First-principles data

## monoclinic Lu2TaNbO8 [P2, no. 3]
WC results
computed band gap: 3.47 eV

## orthorhombic La2WO6 [P2_12_12_1, no. 19]
PBEsol results
volume: 14.6 Å³/atom
observed: La2WO6 (Pmn21): volume 15.04 Å³/atom (298 K, diffraction)

## rhombohedral KRbPb2O3 [R-3m, no. 166]
LDA results
remark: without LO-TO splitting
highest zone-center phonon frequency: 669 cm-1

## monoclinic ZnReS4 [P2/m, no. 10]
PBEsol results
lattice constant a: 4.722 Å
lattice constant b: 3.654 Å
lattice constant c: 5.754 Å
density: 6.353 g/cm³
mean distance to the nearest neighbour: 2.292 Å
β of the conventional cell: 90.87 °

## trigonal BaAlSiH [P3m1, no. 156], (0001) in-plane biaxial strain of +1%, no out-of-plane cell relaxation
PBE results
hole mass (harmonic mean over directions): 0.694 m_e
energy relative to the unstrained cell: 1.877 meV/atom
mean in-plane stress, positive in tension: 1.478 GPa

## trigonal BeCd3S2Se2 [P3m1, no. 156]
HSE06@PBE results
computed band gap: 1.81 eV

## tetragonal SnCdS2 [P4mm, no. 99], under an applied pressure of 2 GPa
vdW-DF results
remark: doubtful
density of states within about 0.4 eV of the Fermi level: 0.151 states/eV per atom

## monoclinic GeSn2N4 [P2_1/m, no. 11]
PBE results
remark: doubtful
hole mass (harmonic mean over directions): 5.419 m_e

## trigonal Hf3TiAl2C2 [P-3m1, no. 164], (0001) in-plane biaxial strain of +1.5%, no out-of-plane cell relaxation
r2SCAN results
mean distance to the nearest neighbour: 2.419 Å
shortest distance from Ti to its first shell of neighbours: 2.180 Å
longest distance from Ti to its first shell of neighbours: 2.180 Å

## trigonal Sc2Ge2Te5 [P-3m1, no. 164]
GW (G0W0 from PBEsol) results
computed band gap: 1.03 eV

## rhombohedral Cs2CuMnF6 [R3m, no. 160]
PBE+U results
volume: 17.5 Å³/atom

## tetragonal NaLiH2 [P4/mmm, no. 123], biaxially strained by +1% in the (001) plane
PBEsol results
mean electron effective mass: 0.45 m_e

## B3AlP3As [P3m1]
GFN1-xTB (tight binding) results
lowest optical phonon at the zone centre (negative if imaginary): 67.54 cm⁻¹

## TaN [P-62m]
PBE results
resistivity times mean free path, ρλ (along c): 37.56 10⁻¹⁶ Ω m²

## rhombohedral CdHgTe2 [R3m, no. 160]
PBEsol results
formation energy: -0.26 eV/atom

## tetragonal Mn2Sb [P4/nmm, no. 129]
r2SCAN results
remark: not the ground state
density of states within about 0.2 eV of the Fermi level: 0.596 states/eV per atom
spin polarisation near the Fermi level: -39.90 %
largest spin moment on one atom: 3.957 μB
observed: ordered moment 3.87 μB (Cu2Sb type, for Mn, M(II) site)

## SbScSeTe2 [R3m]
LDA results
formation energy: -0.80 eV/atom

## Sn3V2O8, two-dimensional (2D) nanosheet, strained +2.4% along both in-plane axes
HSEsol results
computed smallest direct gap: 3.151 eV

## orthorhombic Nb2WVO8 [Cmm2, no. 35], (001) in-plane biaxial strain of -4.5%, no out-of-plane cell relaxation
SevenNet-l3i5 (machine-learned potential) results
energy relative to the unstrained cell: 61.40 meV/atom
mean in-plane stress, positive in tension: -19.77 GPa

## Ru4Ge3C [R3], +1% uniaxial strain along [0001]
PET-OMat-S (machine-learned potential) results
volume: 13.8 Å³/atom

## trigonal SnZr2MoS8 [P3m1, no. 156]
PBE+SOC results
density of states within about 0.4 eV of the Fermi level: 0.253 states/eV per atom

## rock-salt InN [Fm-3m]
PET-OMAD-S (machine-learned potential) results
shear modulus (Hill average): 99.83 GPa
Young's modulus (Hill average): 251.0 GPa
elastic constant C11: 270.7 GPa
elastic constant C12: 122.7 GPa
elastic constant C44: 122.0 GPa

## FeGaO2Br2, two-dimensional (2D) nanosheet, with the lattice vectors of FeGaO2Cl2
HSE06 results
net magnetic moment: 0.00 μB/atom

## orthorhombic SbSI [Pnma, no. 62]
LDA results
computed smallest direct gap: 1.443 eV
observed: smallest direct gap 1.88 eV (paraelectric, along c, 298 K, E parallel to c, absorption edge)

## Fe2TiO4 [Fd-3m]
PBE results
volume: 11.1 Å³/atom
observed: volume 11.14 Å³/atom (diffraction)

## tetragonal Cs3RbPt2Cl12 [P-4m2, no. 115]
PBEsol results
remark: doubtful
hole mass (harmonic mean over directions): 3.543 m_e

## orthorhombic CrW2NbC4 [Pmm2, no. 25]
MACE-MPA-0 (machine-learned potential) results
remark: without LO-TO splitting
highest zone-center phonon frequency: 616 cm-1

## Zn4S2SeTe [P3m1], P3m1 order with 40% unlike pairs
Stillinger-Weber (force field) results
volume: 23.0 Å³/atom

## FePtGe2 [P21], -1.2% biaxial strain in the (001) plane
PET-OMat-S (machine-learned potential) results
energy relative to the unstrained cell: 1.223 meV/atom
mean in-plane stress, positive in tension: -1.204 GPa

## orthorhombic Cs2Pb2ClBr5 [Fmm2, no. 42], biaxially strained by -0.8% in the (010) plane
LDA results
hole mass (harmonic mean over directions): 0.214 m_e
energy relative to the unstrained cell: 0.714 meV/atom
mean in-plane stress, positive in tension: -0.403 GPa

## tetragonal Cu2NBr [P-4m2, no. 115], with the lattice vectors of Cu2NCl
optB88-vdW results
computed band gap: 0.00 eV

## tetragonal ZnCdPb2O4 [I4mm, no. 107]
LDA results
remark: doubtful: the gap is so narrow that the bands may be crossed or inverted
computed band gap: 0.10 eV